Computed values

- Mn2Pd5Sn (Pbam), (031) surface: DFT (r2SCAN) E_surf 1.45 J m⁻²
- Sr2SiB2O7 (P-421m): DFT (r2SCAN) (remark: without LO-TO splitting) highest phonon wavenumber at q = 0 (without LO–TO splitting) 1231 cm⁻¹
- TlSbSe2 (P-1): r2SCAN+rVV10 BTE-calculated LTC along the a axis at 300 K using r2SCAN 0.51 W/m-K, lattice thermal cond. κ_latt ∥ b (T = 300 K, r2SCAN, Boltzmann eq.) 0.38 W/m-K, κL along c at 300 K (r2SCAN-BTE) 0.62 W/m-K, κ-weighted median phonon MFP (r2SCAN, BTE, 300 K) 9.6 nm, r2SCAN-BTE orientationally averaged lattice thermal conductivity at 300 K in the isotopically pure limit 0.50 W/m-K, four-phonon contribution to the total scattering rate of heat-carrying phonons at 300 K (BTE, r2SCAN) 13.6 %
- Ba₉Cd₄Sb₈Te (Pbam, no. 55): r2SCAN+rVV10 net magnetization 0.00 μ_B/atom
- AlNb₃O₆ (P6₃22, no. 182): hybrid DFT (HSE06) atomic volume 10.8 Å3/atom
- MgGa₂HfN₄ (R3̄m, no. 166): DFT (r2SCAN) compression modulus 186 GPa
- HgMo₂Te₂Se₂ (P3̄m1, no. 164): hybrid DFT (HSE06) calculated Eg (direct) 1.34 eV
- BeGaNS (R3m, no. 160), temperature: 300, grain: 20: DFT (r2SCAN) r2SCAN-BTE phonon thermal conductivity at 300 K, maximised over all directions 90.48 W/m-K, r2SCAN-BTE orientationally averaged lattice thermal conductivity at 300 K in the isotopically pure limit 79.40 W/m-K, four-phonon contribution to the total scattering rate of heat-carrying phonons at 300 K (BTE, r2SCAN) 4.1 %, κ-weighted median phonon MFP (r2SCAN, BTE, 300 K) 122.6 nm, BTE-calculated LTC along the a axis at 300 K using r2SCAN 90.48 W/m-K, lattice thermal cond. κ_latt ∥ b (T = 300 K, r2SCAN, Boltzmann eq.) 90.48 W/m-K
- LaMgZnNbN₄ (P3₁, no. 144): DFT (r2SCAN) ρ_calc 5.51 g/cm^3, signed distance to the hull of all other phases (positive above) 30 meV atom⁻¹, cohesive energy per atom 5.18 eV atom⁻¹
- TaS2 (P63/mmc): DFT (r2SCAN) atomic volume 20.5 Å3/atom [measured: volume 19.18 Å³/atom (diffraction)]
- Al₂SiO₅ (Pnnm, no. 58): r2SCAN, at 300 K with vibrations phonon-corrected volume V at 300 K from the r2SCAN meta-GGA 10.81 Å3/atom [measured: volume 10.71 Å³/atom (295 K, diffraction)]
- ordered Cs₂TeSe₁.₅S₀.₅(211) (Pm, no. 6): r2SCAN+rVV10 E_surf 0.30 J m⁻²